Within PBEsol, MnFePtNi9 (P4mm) ((001) plane strained biaxially by -3.6%) is found to have a density of states within about 0.4 eV of the Fermi energy of 1.213 states/eV per atom, a spin polarisation of the electronic states near the Fermi level of -25.50 %, a largest local spin magnetic moment μ_spin of 3.095 Bohr magnetons, a ΔE vs. the undeformed cell of 29.13 meV atom⁻¹ and an average in-plane stress (σxx + σyy)/2 (tensile > 0) of -12.86 GPa. Ag2CuAl4 (R3m) ((0001) plane strained biaxially by -1%) was studied in EAM (force field) (remark: doubtful: it relaxed to a cell whose proportions differ from the given one's by over 8%), where its ΔE vs. the undeformed cell equals 1.879 meV atom⁻¹ and its average in-plane stress (σxx + σyy)/2 (tensile > 0) equals -1.868 GPa. UCuP2 (I4/mmm) ((001) plane strained biaxially by +4.5%) was studied in PBEsol, where its lattice constant a equals 3.890 Å, its length of lattice vector c equals 17.15 Å, its mass density equals 9.306 g/cm^3, its average nearest-neighbor distance ⟨dNN⟩ equals 2.567 Å, its min. Cu–1NN distance equals 2.413 Å and its longest Cu bond length in the first coordination shell equals 2.751 Å. In experiments on unstrained UCuP2 (I4/mmm), a = 3.803 Å (tabulated in-plane U-U distance). In experiments on unstrained UCuP2 (tetragonal), the density is 9.01 g/cm³. Within LDA, K2TiBr4I2 (C2/m) is found to have a V/N of 29.6 Å^3/atom. Within PBEsol, TiBi2 (Pnma) is found to have a V/N of 24.0 Å^3/atom. Pd5ZnBi (P4/mmm) (ε_biax = +3% in the (001) plane, all other strains zero) was studied in AM05 (remark: doubtful), where its density of states within about 0.2 eV of the Fermi energy equals 0.667 states/eV per atom. Within PBEsol, GdCoAl5 (P4/mmm) is found to have an E_form of -0.48 eV/atom. Within PET-OMat-S (machine-learned potential), YMnIn (C2/m) is found to have a bulk modulus of 72 GPa. MgPb2 (Pnma) was studied in r2SCAN, where its mass density equals 8.713 g/cm^3, its average nearest-neighbor distance ⟨dNN⟩ equals 3.219 Å, its lattice constant a equals 6.809 Å, its b equals 4.998 Å, its length of lattice vector c equals 9.827 Å and its average distance from the Pb site to its 12 nearest neighbors equals 3.436 Å. Within r2SCAN, Cu5PdNi2 (I4/mmm) is found to have a single-crystal elastic constant C33 of 220.5 GPa, a single-crystal elastic constant C44 of 100.9 GPa, a Poisson's ratio (Voigt–Reuss–Hill average) of 0.345, an aggregate compressional wave velocity VP of 5.232 km/s, a transverse elastic wave velocity in the polycrystal of 2.545 km/s and a Debye temperature derived from elastic moduli of 375.8 K. Within rVV10, Cr2Ga2Se5 (P-3m1) is found to have a modulus of elasticity (Hill average) of 47.56 GPa, a single-crystal elastic constant C11 of 75.54 GPa, a single-crystal elastic constant C12 of 30.62 GPa, a single-crystal elastic constant C13 of 24.24 GPa, a single-crystal elastic constant C33 of 66.33 GPa and a single-crystal elastic constant C44 of 13.00 GPa. ordered Al2Si1.5Ge0.5O7 (R-3m) was studied in PBEsol, where its average electron effective mass equals 0.44 mₑ.